Calculated properties

Task: estimate the GGA-PBEsol result for In₅CuS₄Se₄ (space group P4̄2m, tetragonal).
Answer: calculated minimum direct energy gap 0.318 eV

Task: estimate the SG4 result for ZnSiO₃ ilmenite (-1% (101̄0) biaxial strain).
Answer: effective mass of electrons 0.35 m_e

Q: What does DFT-LDA give for Ag₃IrSr₄ (space group R3̄m, rhombohedral)?
A: The density of states within about 0.2 eV of the Fermi energy is 0.500 states/eV per atom.

Task: estimate the WC result for AlB2-type TaB₂.
Answer: density of states within about 0.2 eV of the Fermi energy 0.329 states/eV per atom and Fermi-surface average of vF 8.806 10⁵ m/s

Q: What does r²SCAN give for CsCl-type RuV?
A: The formation enthalpy is -0.28 eV atom⁻¹.

Task: estimate the r²SCAN result for Al₃InBP₅ (space group Cm, monoclinic).
Answer: calculated Eg 1.25 eV

Q: What does PET-OMat-S (machine-learned potential) give for Al₆Ru₂W (space group Fmmm, orthorhombic)?
A: The bulk modulus K is 153 GPa.

Task: estimate the PET-MAD-S 1.6+D3(BJ) (machine-learned potential) result for AlGa₇Te₂Se₆ (space group P3m1, trigonal) (at p = 2 GPa).
Answer: atomic volume 24.4 Å³/atom

Task: estimate the B3PW91 result for Sc₃B₂N₅ (space group I4̄m2, tetragonal).
Answer: calculated minimum direct energy gap 2.264 eV

Q: What does rev-vdW-DF2 give for BiSnTe₃ (space group P3̄1m, trigonal)?
A: The formation enthalpy is -0.15 eV atom⁻¹.

Task: estimate the mBJ result for beta-SnSe (space group Cmcm) (-1% uniaxial strain along [001]) (remark: doubtful).
Answer: mh* (harmonic average over directions) 0.114 m_e
Experimentally, unstrained SnSe (orthorhombic, distorted NaCl, Pnma) has a hole mass of 0.15 m_e.

Q: What does MACE-MPA-0 (machine-learned potential) give for rutile VO₂ (sheared by +0.75% between the [110] and [001] axes)?
A: The strain energy is 0.155 meV/atom and the shear stress is 0.640 GPa.

Task: estimate the r²SCAN result for Hf₅CN₄ (space group R3̄m, rhombohedral).
Answer: density of states within about 0.2 eV of the Fermi energy 0.294 states/eV per atom

Q: What does HSE give for B20 CrGe (space group P213) (+0.75% uniaxial strain along [111])?
A: The atomic volume is 16.1 Å³/atom.

Task: estimate the r2SCAN+rVV10 result for Ti₃C (space group Pnma, orthorhombic).
Answer: density of states within about 0.4 eV of the Fermi energy 0.654 states/eV per atom

Task: estimate the r²SCAN result for Au₃PO₄ (space group I4̄2m, tetragonal).
Answer: theoretical density 9.697 g/cc, mean nearest-neighbour distance 1.856 angstrom, a-axis length 4.793 angstrom, lattice constant c 10.22 angstrom and average distance from the Au site to its 4 nearest neighbors 2.380 angstrom

Task: estimate the HSE result for MgSr₃Ba₄Ge₄ (space group Pm, monoclinic) (lattice parameters set to Ba₄Sr₃MgSi₄ values).
Answer: calculated minimum direct energy gap 0.490 eV

Q: What does HSE give for Ni₂Pt₃CoSi₃ (space group Imm2, orthorhombic) (+1% [001] uniaxial strain)?
A: The density of states within about 0.2 eV of the Fermi energy is 0.413 states/eV per atom.

Task: estimate the rVV10 result for C₈H₇BrS₂ (space group P1̄, triclinic) (remark: without LO-TO splitting).
Answer: highest phonon wavenumber at q = 0 (without LO–TO splitting) 3146 cm^-1

Task: estimate the r²SCAN result for V3Co (space group Pm-3n) (+1% biaxial strain in the (110) plane).
Answer: density of states within about 0.2 eV of the Fermi energy 0.657 states/eV per atom, strain energy 3.069 meV/atom and mean biaxial stress (tension positive) 3.915 GPa

Task: estimate the Stillinger-Weber (force field) result for ZnTe (space group P6₄22, hexagonal) (remark: doubtful: it relaxed to a cell whose proportions differ from the given one's by over 8%).
Answer: elastic stiffness c44 32.06 GPa, isotropic Poisson ratio (VRH) 0.383, longitudinal wave speed cL in a polycrystal 3.831 km/s, polycrystalline transverse sound velocity 1.671 km/s and θD^el 187.7 K
As measured, ZnTe (F-43m) has a Poisson's ratio of 0.31 and a longitudinal speed of sound of 3.8 km/s (298 K). As measured, ZnTe (cubic, F-43m) has a Debye temperature of 225 K (single crystal).

Q: What does PET-OMat-S (machine-learned potential) give for Pu2Pt2Pb (space group P4/mbm) (remark: without LO-TO splitting)?
A: The highest phonon wavenumber at q = 0 (without LO–TO splitting) is 126 cm^-1.

Task: estimate the MACE-MPA-0 (machine-learned potential) result for CrCsTe₂ (space group R3m, rhombohedral) (+1% (0001) biaxial strain).
Answer: strain energy 1.350 meV/atom and mean biaxial stress (tension positive) 0.629 GPa

Task: estimate the DFT-LDA result for gray As (-1.2% (0001) biaxial strain).
Answer: atomic volume 20.2 Å³/atom
In experiments on unstrained As (R-3m), the volume is 21.33 Å³/atom (78 K, diffraction).